Simulation summary

HSE06 predicts that tetragonal LiCd2AlTe4 (I-42m) has a V/N of 32.6 Å³/atom.

When P4O6 (P21/m) is measured, the formation enthalpy is -1640.1 kJ/mol (298 K). PBEsol+D3(BJ) gives P2O3 (Cmc21) a formation energy per atom of -1.52 eV per atom.

r2SCAN0 gives triclinic CH7Ga3O (P-1) (under biaxial strain of -1.2% in the (010) plane) a calculated band gap Eg of 4.56 eV.

EAM (force field) gives tetragonal Co2Pd2Cu (I4mm) a second-order elastic constant C44 of 82.20 GPa, a Poisson's ratio (Hill) of 0.353, a longitudinal acoustic velocity (polycrystalline average) of 4.810 km/s, a transverse sound velocity vt of the polycrystalline aggregate of 2.293 km/s and an elastic Debye temperature θD of 327.4 K.

HSEsol gives tetragonal Pb2Mg2SeTe3 (P-4m2) a calculated band gap Eg of 0.97 eV.

PBEsol gives tetragonal Co3Pt (I4/mmm) (under uniaxial strain of -4.5% in the [001] direction) (remark: doubtful) a strain energy of 14.46 meV per atom.

In the lab, Mn2AlB2 (Cmmm) shows an ordered moment of 0.71 μB (for Mn, at 1.6 K, by neutron diffraction). LDA gives Mn2AlB2 MAB phase (Cmmm) a D(E) averaged from about 0.2 eV below to about 0.2 eV above EF of 0.652 states/eV per atom, an electron spin polarization in an energy window around EF of 18.71 % and a maximum atom-resolved spin moment of 0.317 Bohr magnetons.

r2SCAN gives tetragonal V4Mo3Mn (P4/mmm) a D(E) averaged from about 0.2 eV below to about 0.2 eV above EF of 0.571 states/eV per atom.

r2SCAN predicts that cubic Nb8AlCo3Mo4 (Pm-3m) has a V/N of 16.0 Å³/atom.

AM05 gives rhombohedral KHCl2 (R-3m) a Hill shear modulus of 2.40 GPa, an aggregate Young's modulus Y (VRH) of 6.66 GPa, a second-order elastic constant C11 of 12.46 GPa, a second-order elastic constant C12 of 7.28 GPa and a second-order elastic constant C13 of 8.41 GPa.

MEAM (force field) gives tetragonal Ti3Pd5 (P4/mmm) (at a pressure of 5 GPa) a V/N of 14.8 Å³/atom.

LDA predicts that orthorhombic BaCuSO (Pmmm) (under uniaxial strain of +1.5% in the [001] direction) has a calculated band gap Eg of 0.00 eV.

HSE12 predicts that WMn2Zn (P4/mmm) (remark: doubtful) has a Hill shear modulus of 75.64 GPa, an aggregate Young's modulus Y (VRH) of 181.9 GPa, a second-order elastic constant C11 of 180.7 GPa, a second-order elastic constant C12 of 83.07 GPa, a second-order elastic constant C13 of 60.52 GPa and a second-order elastic constant C33 of 154.0 GPa.

HSE06 predicts that Mg2PbCl6 (P-31m) (+3% biaxial strain in the (0001) plane) has a strain along the (0001) plane normal of -3.467 %.

In the lab, ScB12 (phase not stated) shows a band gap of 0 eV (a metal, no gap). PBEsol+D3(BJ)-ATM predicts that cubic scandium dodecaboride has a calculated band gap Eg of 0.00 eV.

r2SCAN+D3(BJ) predicts that Nb2TaMoSe8 (Pmm2) has a V/N of 21.8 Å³/atom.

r2SCAN predicts that rhombohedral SrCa3Pt2Pd (R-3m) (R-3m site ordering, fraction of unlike pairs = 50%) has a V/N of 25.0 Å³/atom.

PET-OMat-S (machine-learned potential) predicts that tetragonal CoNi5Si3 (I-4m2) has a Hill shear modulus of 63.29 GPa, an aggregate Young's modulus Y (VRH) of 169.8 GPa, a second-order elastic constant C11 of 266.5 GPa, a second-order elastic constant C12 of 131.4 GPa, a second-order elastic constant C13 of 138.0 GPa and a second-order elastic constant C33 of 258.9 GPa.

HSE06+D3(BJ) gives orthorhombic AuCoCl3 (Cmc2_1) (fixed AgCoCl3 cell) a calculated band gap Eg of 2.81 eV.

r2SCAN gives cubic NaBaCoH6 (F-43m) ([110], [001] shear strain component = +2.25%) (remark: doubtful) a conduction-band effective mass of 0.99 m_0.

rigid-ion Morse (force field) gives orthorhombic Ca2MgO3 (Immm) a V/N of 12.3 Å³/atom.

HSE06 predicts that orthorhombic ZrMoSi4C6 (Pmm2) has a D(E) averaged from about 0.4 eV below to about 0.4 eV above EF of 0.113 states/eV per atom.

r2SCAN gives hexagonal Sc5Ge3 (P6_3/mcm) (under biaxial strain of +1.5% in the (0001) plane) a V/N of 20.6 Å³/atom.

Measurements on unstrained UIr (P21/c) find a saturation moment per atom of 0.25 μB (2 K, magnetisation along the easy axis). optPBE-vdW predicts that monoclinic UIr (P2_1/c) (under uniaxial strain of +3% in the [010] direction) has a net magnetic moment μ of 0.70 μB/atom.